Simulation summary

- AgGa2S4 (I4/mmm): PBE+D3 theoretical bandgap energy 0.00 eV
- AlTaO4 (Cmc21), +3% uniaxial strain along [001]: PBEsol0 theoretical bandgap energy 5.84 eV
- Br6Cs2GeSn (P4/m, no. 83), on the lattice of Cs2SnGeI6: PBE0@PBE theoretical bandgap energy 2.34 eV [experimental value: unstrained Br6Cs2GeSn (alloy, Pm-3m): band gap 1.9 eV (diffuse reflectance)]
- C2NbTa (R-3m, no. 166): AM05 theoretical bandgap energy 0.00 eV
- GaInN2 (P3m1, no. 156): PBE+D2 theoretical bandgap energy 0.26 eV [experimental value: In0.5Ga0.5N (alloy, wurtzite, P63mc): band gap 1.75 eV (film, 295 K, optical absorption)]
- rhombohedral BaO3Ti: GW (G₀W₀@PBEsol) theoretical bandgap energy 4.31 eV [experimental value: BaO3Ti (P4mm): band gap 3.3 eV (n-type)]
- Ba2O6PbZr (P4/mmm, no. 123): GW (G₀W₀@PBE) theoretical bandgap energy 0.99 eV
- GeO2Sr, 2D slab: r2SCAN meta-GGA theoretical bandgap energy 2.80 eV
- O6SSn3, 2D slab: PBE0@PBE theoretical bandgap energy 3.77 eV
- HfO2 (P42/nmc), +2.4% uniaxial strain along [001], other dimensions held: HSE06@PBE theoretical bandgap energy 6.46 eV [experimental value: HfO2 (phase not stated): band gap 5.6 eV (approximate, gate dielectric)]
- CdMnTe2 (Cm, no. 8), -1.5% biaxial strain in the (001) plane: PBEsol0 (remark: doubtful: the step to a band edge, which was taken from another method's bands, may not hold here) theoretical bandgap energy 2.83 eV [experimental value: unstrained CdMnTe2 (alloy, F-43m): band gap 2.2 eV (293 K, optical absorption edge)]
- HfO8Si2Zr (I-4m2, no. 119), +1.5% biaxial strain in the (001) plane: mBJ theoretical bandgap energy 5.88 eV
- CsLi3S2 (P-3m1): GW (G₀W₀@LDA) theoretical bandgap energy 4.42 eV
- α-Al2O3 (R-3c, no. 167): GW (G₀W₀@PBE) theoretical bandgap energy 8.84 eV [experimental value: band gap 8.7 eV (hR10, ceramic, >99% purity)]
- Ge2SrZn2 (I4/mmm, no. 139), +2% uniaxial strain along [100], other dimensions held: DFT (PBEsol) theoretical bandgap energy 0.00 eV [experimental value: unstrained Ge2SrZn2 (I4/mmm): band gap 0 eV (metallic, no gap)]
- γ-F2Sn (P41212, no. 92): HSE06@PBE theoretical bandgap energy 4.01 eV